Simulation summary

| formula | symmetry | system | method | G_H [GPa] | aggregate Young's modulus Y (VRH) [GPa] | C11 [GPa] | C12 [GPa] | C44 [GPa] | Poisson's ratio from the Hill-averaged bulk and shear moduli | observed |
|---|---|---|---|---|---|---|---|---|---|---|
| rock salt TiC | Fm-3m, No. 225 | 3 GPa | PET-OMAD-S (machine-learned potential) | 156.3 | 397.9 | 569.5 | 152.3 | 128.8 | 0.272 | TiC (Fm-3m) at ambient pressure: shear modulus 182 GPa (isotropic average of measured elastic constants), C44 180.9 GPa (single crystal, 298 K), Poisson's ratio 0.19 (ceramic, 298 K, hot-pressed, pulse echo overlap); TiC (cubic, Fm-3m) at ambient pressure: Young's modulus 460 GPa (ceramic, approximate), C11 500 GPa (single crystal, 298 K), C12 113 GPa (single crystal, 298 K) |